DFT results

When Co$_2$NiCu$_2$ (Immm, #71) is calculated with EAM (force field), the volume per atom is 11.3 Å³/atom.
We ran PET-OMat-S (machine-learned potential) on MnFePtNi (Pmmm, #47) (+1.5% (001) biaxial strain, out-of-plane dimension fixed) and found that its strain-induced change in total energy is 5.020 meV atom⁻¹ and its half-trace of the in-plane stress tensor (compression negative) is 4.025 GPa.
When ZrPtGe$_2$Si$_2$ (C2, #5) is calculated with r2SCAN+rVV10, the heat of formation is -0.14 eV per atom.
When titanium(IV) sulfide (P-3m1, #164) (+1% (0001) biaxial strain) is calculated with GFN1-xTB (tight binding) (remark: doubtful: it relaxed to a cell whose proportions differ from the given one's by over 8%), the volume per atom is 17.5 Å³/atom. Experiment gives unstrained TiS2 (P-3m1) a volume of 18.96 Å³/atom (diffraction).
We ran HSE06@PBE on ordered Si$_{2.5}$Ge$_{0.5}$N$_4$ (Pm, #6) (+3% (001) biaxial strain) and found that its computed band gap is 4.89 eV.
When CoCuAl$_2$ (P4/mmm, #123) is calculated with PBEsol, the near-Fermi-level density of states (DOS, window half-width ≈ 0.2 eV) is 0.448 states/eV per atom, the Fermi velocity averaged over the Fermi surface is 4.890 10⁵ m/s, the DOS spin polarization near E$_F$ is 1.20 % and the maximum atom-resolved spin moment is 0.351 Bohr magnetons.
When Sr$_2$NbTiO$_6$ (P4/mmm, #123) is calculated with PBEsol, the heat of formation is -3.12 eV per atom.
We ran LDA on Ru$_2$IrNi (P2/m, #10) (pressure: 5 GPa) and found that its near-Fermi-level density of states (DOS, window half-width ≈ 0.2 eV) is 1.163 states/eV per atom and its Fermi velocity averaged over the Fermi surface is 4.044 10⁵ m/s.
When ScAl$_2$BiO$_6$ (R3, #146) is calculated with PBEsol, the heat of formation is -2.75 eV per atom.
When MnNiSiO$_4$ (Pnma, #62) is calculated with r2SCAN, the magnetic moment is 0.00 μB per atom.
We ran PBEsol on Co2GeSi (P21/m) and found that its heat of formation is -0.44 eV per atom.
We ran r2SCAN on ordered In$_{0.5}$Al$_{0.5}$As$_{0.5}$Sb$_{0.5}$ (R3m, #160) (uniaxial strain ∥ [0001]: -1%) and found that its strain-induced change in total energy is 0.870 meV atom⁻¹ and its uniaxial stress σ (positive in tension) is -0.982 GPa.
We ran PBEsol on ZrTi$_2$VO$_8$ (Cm, #8) and found that its magnetic moment is 0.08 μB per atom.
When TiNb$_3$Co$_4$ (P4/mmm, #123) (-2% (001) biaxial strain) is calculated with LDA, the near-Fermi-level density of states (DOS, window half-width ≈ 0.2 eV) is 1.639 states/eV per atom and the maximum atom-resolved spin moment is 0.002 Bohr magnetons.
When niccolite (nickel arsenide) (-2.4% (0001) biaxial strain) is calculated with PBE, the lattice strain Δd/d$_0$ of the (0001) planes is 2.432 %.
When MnP-type WP (Pnma) is calculated with PBE, the lattice parameter along the a axis is 5.755 Å, the b-axis lattice constant is 3.270 Å, the unit-cell parameter c is 6.252 Å, the volumetric mass density is 12.13 g/cm³, the mean NN distance is 2.475 Å and the smallest first-neighbour distance of phosphorus is 2.475 Å. When it is measured, a = 5.732, b = 3.249, c = 6.225 Å (single crystal, 120 K, single-crystal XRD, on the paper's own axes) and the density is 12.3 g/cm³ (MnP-type).